Task: estimate the CHGNet 0.3.0 (machine-learned potential) result for titanium(IV) oxide (TiO2) (P6222).
Answer: volume 20.2 Å³/atom
Experimentally, TiO2 (P42/mnm) has a volume of 10.40 Å³/atom (diffraction).

Task: estimate the DFT-PBEsol result for ScBa2NbO6 (P4/mmm).
Answer: density 6.130 g/cm³, mean distance to the nearest neighbour 2.161 Å, lattice constant a 4.088 Å, lattice constant c 8.243 Å and mean distance from the Ba site to its 12 nearest neighbours 2.905 Å

Task: estimate the HSEsol result for La4Al3FeO12 (Im-3m).
Answer: net magnetic moment 0.05 μB/atom

Task: estimate the DFT-PBEsol result for KCrBr3 (Pm-3m).
Answer: density 3.975 g/cm³, mean distance to the nearest neighbour 2.799 Å, lattice constant a 5.170 Å and mean distance from the Br site to its 2 nearest neighbours 2.585 Å

Task: estimate the PET-OMat-S (machine-learned potential) result for CaHfNi4Si4 (C2/m).
Answer: volume 14.4 Å³/atom

Q: What does DFT-r2SCAN give for TiMoGe2 (P-6m2) (+2.4% biaxial strain in the (0001) plane)?
A: The density of states within about 0.2 eV of the Fermi level is 0.620 states/eV per atom, the mean Fermi velocity is 3.809 10⁵ m/s, the energy relative to the unstrained cell is 5.607 meV/atom and the mean in-plane stress, positive in tension is 2.611 GPa.

Task: estimate the DFT-PBE result for RuAg (R-3m).
Answer: formation energy 0.55 eV/atom

Q: What does PET-MAD-S 1.6 (machine-learned potential) give for willemite-II trisilicon tetranitride?
A: The volume is 9.6 Å³/atom.
In the lab, Si3N4 (P63/m) shows a volume of 10.40 Å³/atom (295 K, diffraction).

Q: What does DFT-PBEsol give for niobium indium carbide (Nb2InC) (P63/mmc) (cell parameters taken from Hf2InC)?
A: The mean distance to the nearest neighbour is 2.458 Å and the mean distance from the Nb site to its 3 nearest neighbours is 2.224 Å.

Task: estimate the DFT-PBEsol result for Na2GeS3 (Cmc21) (cell parameters taken from Ag2GeS3) (remark: doubtful).
Answer: hole mass (harmonic mean over directions) 1.772 m_e

Task: estimate the PET-OMAD-S (machine-learned potential) result for Li7Sn2 (Cmmm).
Answer: formation energy -0.40 eV/atom
When it is measured, the formation enthalpy is -366 kJ/mol (taking Li₁₃Sn₅'s enthalpy from a CALPHAD assessment, at 298 K, from hydrogen sorption equilibria).

Q: What does PBE+D3(BJ) give for In2TeSe (R3m) (remark: doubtful: the gap is so narrow that the bands may be crossed or inverted)?
A: The theoretical band gap is 0.07 eV.

Q: What does PBE+SOC give for NbSeTe (P63mc)?
A: The theoretical band gap is 0.00 eV.

Q: What does DFT (LDA) give for MgZnF4 (Cmmm)?
A: The volume is 10.8 Å³/atom.

Q: What does DFT-PBE give for InAl2GaO6 (R3) (ε_biax = +3% in the (0001) plane, all other strains zero)?
A: The lowest optical phonon at the zone centre (negative if imaginary) is 141.7 cm⁻¹, the mean electronic relative permittivity is 4.222, the long-wavelength refractive index (mean over directions) is 2.055 and the birefringence (extraordinary less ordinary index) is -0.062.

Task: estimate the SevenNet-0 (machine-learned potential) result for Nb2CN (R-3m).
Answer: energy relative to the Imma order -2.845 meV/atom